First-principles data

δ-TiN, under biaxial strain of +2% in the (110) plane / RPBE / cell volume per atom: 10.1 Å^3/atom [expt.: unstrained TiN (Fm-3m): volume = 9.49 Å³/atom (diffraction)]
InGaSe2 (P63mc) / SevenNet-l3i5+D3(BJ) (machine-learned potential) / lowest optical phonon frequency at Γ (imaginary shown as negative): 16.96 1/cm
Hf1 S1 Se1 (P-3m1), P = 2 GPa / PBE+D3(BJ) (remark: without LO-TO splitting) / top zone-centre optical mode: 327 1/cm
Sb1 Sc1 Se1 Te2, sheet / GGA-PBE / average nearest-neighbour interatomic distance: 2.844 Å / height difference Δz between the highest and lowest atoms: 7.343 Å / a-axis lattice constant: 4.105 Å / b-axis length: 7.202 Å / average of the 6 shortest interatomic distances from the Sc site: 2.892 Å
L12-ordered PtFe3 / WC / calculated bandgap: 0.00 eV
Ag1 Cu1 S1 (P4/nmm), under biaxial strain of +2.4% in the (100) plane / GGA-PBEsol / cell volume per atom: 15.5 Å^3/atom [expt.: unstrained Ag1 Cu1 S1 (Pmc21): volume = 17.63 Å³/atom (120 K, diffraction)]
Ge1 O8 Si2 Sn1 (C2), under biaxial strain of -1% in the (010) plane / rigid-ion Morse (force field) / mean biaxial stress (tension positive): -0.129 GPa
ordered PtSi0.25Ge0.75 (Pm), +1% biaxial strain in (010), no Poisson relaxation / GGA-PBEsol / calculated bandgap: 0.00 eV
Nb1 S5 Ta1 (I4mm) / GGA-PBEsol / cell volume per atom: 33.6 Å^3/atom
Mo1 Ni2 Sn1 (Fm-3m), under biaxial strain of +1% in the (001) plane / GGA-PBEsol / density: 9.962 g/cc / average nearest-neighbour interatomic distance: 2.620 Å / shortest Ni–neighbor distance in the first coordination shell: 2.620 Å / d_max from Ni to its first coordination shell: 2.620 Å / perpendicular strain ε⊥ along the (001) normal: -2.110 %
Co2 Ir1 (P-3m1), uniaxial strain ε = +2.4% along [0001] / GGA-PBEsol (remark: not the ground state) / electronic DOS in a window of about ±0.2 eV centered on the Fermi energy: 1.312 states/eV per atom / Fermi velocity averaged over the Fermi surface: 3.082 10⁵ m/s / spin polarization P close to the Fermi level: -21.74 % / max. atomic spin moment ms: 1.677 μ_B / elastic strain energy: 8.383 meV atom⁻¹ / tension-positive uniaxial stress: 9.353 GPa
Mo2 N2 Ta1 W1 (P2_1/m), uniaxial strain ε = +1.5% along [100] / GGA-PBEsol / a-axis lattice constant: 6.180 Å / b-axis length: 3.027 Å / cell parameter along the c axis: 7.718 Å / density: 13.45 g/cc / average nearest-neighbour interatomic distance: 2.139 Å / shortest W–neighbor distance in the first coordination shell: 2.166 Å